DFT results

Formula & Space group & Case & expt. & Method & Remark & Result \\
\hline
rock-salt CsH & Fm3̄m, #225 & - & formation enthalpy -49.9 kJ/mol (NaCl type, 298 K) & MS2 & - & formation energy -0.26 eV per atom \\
stibnite Sb₂S₃ & Pnma, #62 & - & - & SCAN & - & isotropic shear modulus 11.9 GPa; isotropic Young's modulus 31.3 GPa; isotropic Poisson's ratio 0.313; elastic constant C11 31.7 GPa; elastic constant C12 14.0 GPa; elastic constant C13 11.6 GPa \\
cryolite (Na₃AlF₆) & - & - & - & r2SCAN+D3 & - & electronic permittivity 1.84 \\
Be₄B & P4/nmm, #129 & - & shear modulus 135 GPa (ceramic, contains BeO and BeB2 impurities and some porosity), Poisson's ratio 0.094 (ceramic, 1.5% voids) & AM05 & - & isotropic shear modulus 152 GPa; isotropic Young's modulus 335 GPa; isotropic Poisson's ratio 0.102; elastic constant C11 378 GPa; elastic constant C12 -14.5 GPa; elastic constant C13 57.4 GPa \\
CePO4 & P21/c & - & formation enthalpy -1978 kJ/mol (monazite, 298 K) & r2SCAN+U & - & formation energy -3.37 eV per atom \\
ZnTe & - & - & volume 28.08 Å³/atom (diffraction) & MS2 & - & volume 27.9 Å³ per atom \\
epsilon-FeSi & - & - & formation enthalpy -18.38 kcal/mol, or -0.3985 eV/atom (298 K) & PBE & - & formation energy -0.51 eV per atom \\
EuMg₂Sb₂ & P3̄m1, #164 & - & saturation moment per atom 1.4 μB (trigonal CaAl2Si2-type, single crystal, in a saturating field, 1.8 K, isothermal magnetization up to 5.5 T) & HSE06+D3 & in its own antiferromagnetic order & magnetic moment 0.00 μB per atom \\
BaHo₂CuO₅ & Pnma, #62 & - & - & r2SCAN+D4 & in its own antiferromagnetic order; 4f moments left out & magnetic moment 0.00 μB per atom \\
Fe₂BP₃O₁₂ & P6₃/m, #176 & - & - & r2SCAN & in its own antiferromagnetic order & magnetic moment 0.00 μB per atom \\
CuN₃ & I4₁/a, #88 & - & formation enthalpy 66.7 kcal/mol (298 K) & vdW-DF3-opt2 & - & formation energy 0.51 eV per atom \\
FeAl & Pm-3m & - & volume 12.32 Å³/atom (diffraction) & revPBE & - & volume 12.3 Å³ per atom \\
GdRh2Si2 & I4/mmm & - & - & PBEsol & in its own antiferromagnetic order & magnetic moment 0.00 μB per atom \\
MnPS₃ & C2/m, #12 & - & - & r2SCAN0 & - & volume 21.8 Å³ per atom \\
spinel ZnCr₂O₄ & - & - & - & optB88-vdW & in its own antiferromagnetic order & magnetic moment 0.00 μB per atom \\
cubic CaF₂ & - & - & formation enthalpy -1215 kJ/mol (fluorite, 298 K) & BLYP & - & formation energy -4.08 eV per atom \\
chalcopyrite-type ZnSiP₂ & - & - & - & RPBE & - & elastic constant C33 126 GPa; elastic constant C44 67.5 GPa; elastic constant C66 64.8 GPa \\
atokite (Pd₃Sn) & - & - & volume 15.71 Å³/atom (diffraction) & revPBE & - & volume 16.8 Å³ per atom \\
LaRu₄P₁₂ & Im3̄, #204 & - & bulk modulus 170 GPa (synchrotron powder XRD in diamond anvil cell to 10 GPa) & r2SCAN+D4 & - & bulk modulus 178 GPa \\
Li₂In₂SiS₆ & Cc, #9 & - & volume 21.87 Å³/atom (296 K, diffraction) & LDA & - & volume 20.7 Å³ per atom \\
Cr₅B₃ & I4/mcm, #140 & - & a = 5.46 Å (Cr5B3 type) & PBE0 & - & lattice constant a 5.429 Å; lattice constant c 10.078 Å \\
NaInTe₂ & I4/mcm, #140 & - & - & HSEsol & - & calculated band gap 1.34 eV \\
Mn₃Ta₂O₈ & I4₁/a, #88 & - & - & PBEsol & - & spin moment of Mn 4.01 μB \\
LiMgVO₄ & Cmcm, #63 & - & - & B3LYP & - & electronic permittivity 3.26 \\
zinc-blende CuCl & - & - & static permittivity 7.5 (cubic, point group -43m, 298 K) & PBE+D3 & - & static dielectric constant 7.8 \\
orthorhombic Cr₃C₂ & - & - & bulk modulus 319 GPa (polycrystal, ultrasonic interferometry) & vdW-DF2 & - & bulk modulus 270 GPa \\
CeRu₂Si₂ & I4/mmm, #139 & - & volume 17.15 Å³/atom (diffraction) & OFR2 & - & volume 16.7 Å³ per atom \\
olivine-type Cd2GeO4 & Pnma & - & a = 11.12, b = 6.57, c = 5.19 Å (diffraction, on the paper's own axes) & vdW-DF-cx & - & lattice constant a 11.166 Å; lattice constant b 6.587 Å; lattice constant c 5.229 Å \\
scheelite-type SrMoO₄ & - & on the r2SCAN+rVV10 structure & - & r2SCAN & - & electronic permittivity 3.51 \\
double perovskite Cs₂NaBiCl₆ & - & - & optical gap 3.1 eV (powder, diffuse reflectance) & PBE0 & - & calculated band gap 5.38 eV \\
β-K₂CrO₄ & - & - & formation enthalpy -1403.7 kJ/mol (298 K) & r2SCAN0 & - & formation energy -1.89 eV per atom \\
rock-salt RbI & Fm3̄m, #225 & - & zone-centre LO phonon 106 cm⁻¹ (at 77 or 295 K) & B3LYP & - & highest phonon at Γ with LO-TO splitting 93.0 cm⁻¹; LO phonon at Γ 92.9 cm⁻¹ \\